Computed values

Task: estimate the DFT-PBE result for MgZnO2 [P-4m2] (-2% biaxial strain in the (001) plane).
Answer: ε(0) 7.6

Task: estimate the DFT-PBEsol result for tetragonal lead zinc oxide PbZnO2 [P4/nmm] (under biaxial strain of +3% in the (001) plane, other dimensions fixed).
Answer: lowest zone-center optical phonon frequency (negative if imaginary) 18.18 1/cm

Q: What does MACE-MPA-0 (machine-learned potential) give for orthorhombic Fe2PtNi intermetallic [Cmmm]?
A: The cell volume per atom is 12.9 Å^3/atom.

Q: What does EAM (force field) give for orthorhombic NiCu7 intermetallic [Cmmm]?
A: The cell volume per atom is 11.7 Å^3/atom.

Task: estimate the r2SCAN+D3(BJ)-ATM result for AlNbO4 [P-1].
Answer: computed minimum direct band gap 3.380 eV

Task: estimate the DFT-PBEsol result for orthorhombic niobium silicide NbSi [Cmmm].
Answer: near-Fermi-level density of states (DOS, window half-width ≈ 0.2 eV) 0.519 states/eV per atom

Task: estimate the EAM (force field) result for WRe7 [Pmmm] (-1.5% uniaxial strain along [100]).
Answer: E_strain 4.228 meV/atom and applied uniaxial stress (σ > 0 for tension) -6.156 GPa

Task: estimate the DFT-PBEsol result for monoclinic Sn2Ge3Si7 [Cm].
Answer: E_form 0.10 eV per atom

As measured, unstrained Ge (4-layer polytype, P63/mmc) has a highest zone-centre phonon of 299 cm⁻¹ (powder, Raman).
Q: What does DFT-PBEsol give for lonsdaleite germanium (+1.2% biaxial strain parallel to (0001)) (remark: without LO-TO splitting)?
A: The top zone-centre optical mode is 285 1/cm.

Q: What does HSEsol give for monoclinic zirconium vanadium selenide ZrVSe4 [Pc]?
A: The net spin moment is 0.17 μB/atom.

Q: What does DFT-r2SCAN give for triclinic MgCdHg3ZnTe6 [P1] (uniaxially strained by +1.2% along [010])?
A: The longest Mg bond length in the first coordination shell is 2.806 angstrom and the average transverse strain is -0.387 %.

Q: What does DFT-PBE give for monoclinic aluminum gallium oxide AlGa3O6 [Cm]?
A: The a-axis lattice constant is 12.31 angstrom, the cell length b is 3.040 angstrom, the unit-cell edge length c is 5.839 angstrom, the theoretical density is 5.204 g/cm3, the average nearest-neighbor distance ⟨d_NN⟩ is 1.878 angstrom and the lattice angle β of the conventional cell is 104.0 deg.

Q: What does PET-MAD-S 1.6 (machine-learned potential) give for monoclinic tantalum tungsten molybdenum phosphide TaWMoP3 [Cm] (-2% biaxial strain parallel to (100))?
A: The E_strain is 13.52 meV/atom and the direction-averaged in-plane stress σ_ip (positive for tension) is -7.615 GPa.

Task: estimate the DFT-PBE result for rhombohedral yttrium indium gallium oxide Y2InGaO6 [R3].
Answer: effective mass of electrons 0.35 m_e

Task: estimate the rSCAN result for monoclinic magnesium palladium telluride MgPdTe4 [P21/c] (remark: doubtful: it includes the strain energy of another functional's geometry).
Answer: E_form -0.43 eV per atom

Q: What does DFT-PBEsol give for hexagonal Ca3Ag3PAs2 [P-6] (remark: doubtful)?
A: The elastic modulus C44 is 47.92 GPa, the ν_H is 0.249, the v_L (polycrystal) is 4.794 km s⁻¹, the aggregate shear-wave velocity V_S is 2.773 km s⁻¹ and the θ_D from the mean sound velocity is 337.1 K.